C6H8N2O6 (C2/c): calculated and measured properties

Volume
- calculated, r2SCAN+rVV10: 8.56 Å³/atom
- experiment: 9.18 Å³/atom (123 K, diffraction)